Nb, (001)-oriented film, film thickness ~14 Å
functional: PBEsol
work function: 4.61 eV

GaMgPd2 (space group P6_3/mmc), Al dopant on a Ga site (AlGa), on 1 of 8 sublattice sites
functional: AM05
density of states within about 0.4 eV of the Fermi level: 0.390 states/eV per atom

C5HfZr5 (space group P-1), neutral N interstitial (N_i), 33-atom host supercell, chemical potentials taken from the elemental phases
functional: PET-OMat-S (machine-learned potential)
formation energy: -4.10 eV

RuRhAlSi (space group F-43m)
functional: PET-MAD-S 1.6 (machine-learned potential)
longitudinal speed of sound in a polycrystal: 6.512 km/s
transverse speed of sound in a polycrystal: 3.640 km/s
elastic Debye temperature: 517.2 K

SrAg3Ga9 (space group P-1), neutral Ga vacancy (site 5 of 5), 26-atom cell, from the pure elements
functional: HSE06
remark: doubtful: it includes the strain energy of another functional's geometry
formation energy: 0.32 eV

Fr2NaTlF6 (space group Fm-3m), neutral Fr vacancy, 40-atom cell
functional: PBEsol
net spin moment of the cell: 1 μB

BaN2Zr (space group P4/nmm), (100) surface plane, film thickness 6.2 Å
functional: GW (G₀W₀@r²SCAN)
calculated band gap: 2.19 eV
experiment: bulk BaN2Zr (P4/nmm): band gap = 1.97 eV (polycrystal, optical absorption edge)

Ag2CoCu (space group R3m), (11-20) surface plane, film thickness 5.4 Å
functional: r²SCAN
work function: 4.20 eV

CdPt10SbSi2 (space group I4/mmm)
functional: rMS-RPBEl
calculated band gap: 0.00 eV

S5SeZn6 (space group C222)
functional: Stillinger-Weber (force field)
shear modulus (Hill average): 27.25 GPa
Young's modulus (Hill average): 73.26 GPa
Poisson's ratio (Hill average): 0.344
longitudinal speed of sound in a polycrystal: 5.184 km/s
transverse speed of sound in a polycrystal: 2.525 km/s
elastic Debye temperature: 308.9 K

Rb2VSe5 (space group C2)
functional: HSE06
remark: not the ground state
volume: 33.9 Å³/atom

AsGe3LaRh6 (space group P-6m2), Zn dopant on a Ge site (ZnGe), on 1 of 9 sublattice sites
functional: r²SCAN
density of states within about 0.4 eV of the Fermi level: 0.390 states/eV per atom

Au4Ta (space group I4/mmm), (110) surface plane, film thickness 4.1 Å
functional: HSE12s
work function: 4.85 eV

Hf2TiTaS2Te5Se (space group Pm)
functional: r²SCAN+D3(BJ)
formation energy: -1.05 eV/atom

Al3Ca2Rh (space group R-3m), La dopant on a Ca site (LaCa), on 1 of 8 sublattice sites
functional: PBEsol
density of states within about 0.4 eV of the Fermi level: 0.539 states/eV per atom

Ge4IrRh3 (space group Pm), neutral Ge-on-Ir antisite defect (GeIr), 32-atom host supercell, chemical potentials taken from the elemental phases
functional: vdW-DF-cx
remark: doubtful: it includes the strain energy of another functional's geometry
formation energy: 0.96 eV